Compound & Symmetry & System & Functional & Bulk modulus K [GPa] & measured \\
\hline
Pd1 Si1 & Pm-3m, no. 221 & - & r2SCAN & 166 & - \\
Li1 Pt3 & Pm-3m, no. 221 & - & PBEsol & 214 & - \\
Ge2 Pb1 Si1 & P-4m2, no. 115 & on the lattice of SnSiGe2 & SevenNet-l3i5 (machine-learned potential) & 82 & - \\
alpha-PbO2-type SnO2 & Pbcn, no. 60 & - & MACE-MPA-0 (machine-learned potential) & 176 & bulk modulus 208 GPa (powder, X-ray diffraction in a diamond anvil cell) \\
Ga2 In1 N3 & Immm, no. 71 & - & PBE & 184 & - \\
ordered Ge0.5Si0.5C & I-42d, no. 122 & - & PET-MAD-S 1.6 (machine-learned potential) & 193 & - \\
MnFeNi2 & Imm2 & - & MEAM (force field) & 167 & - \\
Ni9 Pd1 Pt2 & P4/mmm, no. 123 & - & PET-OMat-S (machine-learned potential) & 200 & - \\
P2 Ru1 & Pnnm, no. 58 & on the lattice of FeP2 & r2SCAN & 374 & - \\
Al2 N1 P1 & R3m, no. 160 & - & LDA & 116 & - \\
TiN & F-43m & - & PET-OMat-S (machine-learned potential) & 198 & TiN (rock-salt, Fm-3m): bulk modulus 318 GPa \\
Al1 La2 Lu1 O6 & Pm, no. 6 & - & SevenNet-0 (machine-learned potential) & 98 & - \\
Al2 O6 Ti1 Y1 & P4/mmm, no. 123 & - & MACE-MPA-0 (machine-learned potential) & 206 & - \\
Ga5InAs6 & P3m1 & - & PBEsol & 66 & - \\
Al4Sb3As & P-43m & - & SevenNet-0 (machine-learned potential) & 53 & - \\
ordered HgSe0.5Te0.5 & R3m, no. 160 & - & PET-MAD-S 1.6+D3(BJ) (machine-learned potential) & 44 & - \\
CsCl-type ScAl & - & - & LDA & 87 & - \\
ordered Ge1.5Si1.5N4 & C2, no. 5 & - & PET-OMat-S (machine-learned potential) & 216 & - \\
rock-salt LaTe & - & - & PBE & 55 & bulk modulus 60.6 GPa \\
Au & Fm-3m, no. 225 & - & r2SCAN & 156 & bulk modulus 165 GPa \\
Cs2 Hg1 Se1 & Fm-3m, no. 225 & - & PET-OMAD-S+D3(BJ) (machine-learned potential) & 21 & - \\
wurtzite AlP & P63mc & - & PBEsol & 87 & AlP (F-43m): bulk modulus 95 GPa \\
Cd6 S5 Se1 & P-4m2, no. 115 & - & Stillinger-Weber (force field) & 60 & - \\
Y3AlN4 & Cmmm & - & PBEsol & 172 & - \\